rutile vanadium dioxide by HSEsol => largest spin moment on one atom 0.844 μB
TaN (tantalum mononitride) [P63/mmc] by r2SCAN+rVV10 => formation energy -1.16 eV/atom [measured: TaN (phase not stated): formation enthalpy = -58.2 kcal/mol (298 K)]
Ca2HfRuO6 (calcium hafnium ruthenium oxide) [C2/m] by LAK (remark: doubtful: so small a gap may close between the k-points) => calculated band gap 0.02 eV
PdPt3SiGe3 [Pm], +0.8% biaxial strain in the (010) plane by DFT (PBE) => density of states within about 0.2 eV of the Fermi level 0.275 states/eV per atom, energy relative to the unstrained cell 1.259 meV/atom, mean in-plane stress, positive in tension 1.461 GPa
Bi3GeSbTe7 [P3m1], [11-20] axis strained by +2.4%, remaining dimensions unchanged by rev-vdW-DF2 => calculated smallest direct gap 0.274 eV
ordered Sn1.5Ge1.5N4 [R3] by DFT (PBE) => electron effective mass 0.12 m_e
α-cristobalite silicon dioxide [P43212] by PBE0@PBE => calculated band gap 8.17 eV [measured: SiO2 (amorphous, fused silica): band gap = 9.0 eV (298 K)]
3R-MoSSe [R3m] by GW (G0W0@PBE) => calculated band gap 0.99 eV [measured: MoSSe (P3m1): optical gap = 1.78 eV (film, 1 layer, 0 K, photoluminescence of the neutral exciton)]
CuFeSe2 (copper iron selenide) [P3m1], biaxially strained by -1.5% in the (0001) plane by DFT (LDA) => calculated band gap 0.00 eV
Cu-Fe-Pt-Ni compound CuFePt3Ni3 [P-4m2] by PET-OMat-S (machine-learned potential) => formation energy -0.16 eV/atom
KCuVN2 [P-4m2] by WC => density of states within about 0.2 eV of the Fermi level 0.384 states/eV per atom, spin polarisation near the Fermi level 45.17 %, largest spin moment on one atom 0.685 μB
Ga5AlP6 (gallium aluminum phosphide) [P3m1], biaxially strained by +1% in the (0001) plane, cell otherwise fixed by HSE06@PBE => calculated smallest direct gap 1.979 eV
ordered W0.5Mo0.5S2 [Pmma], at 3 GPa by r2SCAN+rVV10 => calculated smallest direct gap 1.586 eV [measured: W0.5Mo0.5S2 (alloy, 2H, P63/mmc) at ambient pressure: smallest direct gap = 1.94 eV (80 K, reflectance spectroscopy)]
Hf2ZrTiN4 (hafnium zirconium titanium nitride) [R3m], [11-20] axis strained by +1.5%, remaining dimensions unchanged by DFT (PBE) => density of states within about 0.2 eV of the Fermi level 0.318 states/eV per atom
ordered Sn0.2Si0.3Ge0.5 [Imm2], under uniaxial strain of +3% in the [010] direction by DFT (LDA) => energy relative to the unstrained cell 7.940 meV/atom, uniaxial stress, positive in tension 3.619 GPa
BN [Fmm2], +1.5% biaxial strain in the (010) plane, other dimensions held by GFN1-xTB (tight binding) => lowest optical phonon at the zone centre (negative if imaginary) 649.4 cm⁻¹
Al3As2Sb [P3m1], +1% biaxial strain in the (0001) plane by DFT (LDA) => volume 24.7 Å³/atom
inverse perovskite InLu3N by DFT (r2SCAN) (remark: without LO-TO splitting) => highest zone-center phonon 441 cm-1
CGeTiW [R3m] by PET-MAD-S 1.6 (machine-learned potential) => formation energy -0.43 eV/atom
BaSi2 [P4332] by DFT (PBE) => longitudinal speed of sound in a polycrystal 4.855 km/s, transverse speed of sound in a polycrystal 2.859 km/s, elastic Debye temperature 319.8 K [measured: BaSi2 (Pnma): longitudinal speed of sound = 4.1 km/s (measured sound velocity), Debye temperature = 260 K]
Co (cobalt) [Fm-3m] by DFT (PBE) => volume 11.0 Å³/atom [measured: volume = 11.13 Å³/atom (291 K, diffraction)]
Ba2OI2 [Ibam] by DFT (LDA) => lattice constant a 7.241 Å, lattice constant b 13.72 Å, lattice constant c 6.651 Å, density 5.471 g/cm³, mean distance to the nearest neighbour 2.881 Å [measured: a = 7.492, b = 13.909, c = 6.747 Å (re-indexed published powder X-ray pattern, on the paper's own axes)]
Au2ScGaS4 [P-3m1] by DFT (PBE) => elastic Debye temperature 222.3 K
In2O3 [Pbcn] by BLYP (remark: doubtful) => hole mass (harmonic mean over directions) 2.310 m_e